Hf2N2O [I4/mmm] | PET-OMat-S+D3(BJ) (machine-learned potential) | shear modulus (Hill average): 37.47 GPa | Young's modulus (Hill average): 104.5 GPa
tetragonal PbTiO3 [P4mm] | revPBE+U (remark: without LO-TO splitting) | highest zone-center phonon: 758 cm-1 [experimental value: highest zone-centre phonon 626.8 cm⁻¹ (tetragonal perovskite, ceramic, 300 K, unpolarised Raman)]
WS3 [Pm-3m], under biaxial strain of +1.5% in the (001) plane | GFN1-xTB (tight binding) | volume: 26 Å³/atom
Zr2CN [P4/mmm] | SCAN | density of states within about 0.4 eV of the Fermi level: 0.238 states/eV per atom
MnFeCoNi5 [Pmm2], under biaxial strain of +1.2% in the (001) plane | PET-OMat-S (machine-learned potential) | volume: 11 Å³/atom
ordered Ga0.75Al0.25As [Pmm2], +3% uniaxial strain parallel to [100] | PBEsol | energy relative to the unstrained cell: 6.572 meV/atom | uniaxial stress, positive in tension: 3.093 GPa
CoPdNi2 [C2/m], -1% uniaxial strain parallel to [100] | PET-OMat-S (machine-learned potential) | energy relative to the unstrained cell: 0.977 meV/atom | uniaxial stress, positive in tension: -2.619 GPa
ordered Hg0.5Zn0.5Se [P3m1] | PBE (remark: doubtful) | elastic constant C44: 12.58 GPa | Poisson's ratio (Hill average): 0.382 | longitudinal speed of sound in a polycrystal: 3.279 km/s | transverse speed of sound in a polycrystal: 1.434 km/s | elastic Debye temperature: 159.9 K
PtAgCu2 [P4/mmm] | PBEsol | density: 13.22 g/cm³ | mean distance to the nearest neighbour: 2.600 Å | lattice constant a: 4.316 Å | lattice constant c: 2.900 Å | mean distance from the Pt site to its 12 nearest neighbours: 2.725 Å
Ba3HfTi2O9 [Pmm2] | PBE | formation energy: -3.2 eV/atom
Ga2AlSb3 [Imm2] | GW (G0W0 from PBE) | calculated band gap: 0.9 eV
ordered Sn0.25Si0.25Ge0.5 [P3m1], P3m1 chemical order, 33% hetero-pairs | PET-OMAD-S (machine-learned potential) | formation energy: 0.1 eV/atom
HfSnP2I2 [Pm] | r2SCAN | density of states within about 0.2 eV of the Fermi level: 0.252 states/eV per atom
Ga2InN3 [C2/m] | SevenNet-0 (machine-learned potential) | volume: 11 Å³/atom
TaW3Mo2N6 [P3m1], under biaxial strain of +0.8% in the (0001) plane | PET-OMat-S (machine-learned potential) | volume: 11 Å³/atom
Cu2GaInO4 [P-3m1] | r2SCAN | volume: 12 Å³/atom
SrAl2ZrO6 [R32], under 12 GPa pressure | PBE0@PBE | calculated smallest direct gap: 6.361 eV
Hg2BiCl [R3m] | PW91 | density of states within about 0.2 eV of the Fermi level: 0.201 states/eV per atom
Li3N [P6/mmm], under biaxial strain of +1% in the (0001) plane | PBE (remark: doubtful) | lowest optical phonon at the zone centre (negative if imaginary): -38.24 cm⁻¹ | mean electronic relative permittivity: 5.891 | long-wavelength refractive index (mean over directions): 2.427 [experimental value: unstrained Li3N (P6/mmm): refractive index 2.12 (at 589 nm, only one index listed)]
RuPtNi6Si8 [Pm] | vdW-DF-cx (remark: doubtful: it includes the strain energy of another functional's geometry) | formation energy: -0.5 eV/atom
In5Al2PAs6 [Imm2], -1.5% biaxial strain in the (001) plane | PBEsol | longest distance from P to its first shell of neighbours: 2.545 Å | strain normal to the (001) plane: 1.637 %
ordered W0.5Mo0.5S0.75Se1.25 [P3m1], -3% equibiaxial strain in (0001), other strain components zero | PBE+D3(BJ) | calculated smallest direct gap: 1.366 eV
YIn3Al2N6 [Cm] | PBE+D2 (remark: doubtful: it includes the strain energy of another functional's geometry) | formation energy: -0.7 eV/atom
Ge3Hf3N8 [Pm] | PET-MAD-S 1.6 (machine-learned potential) | volume: 14 Å³/atom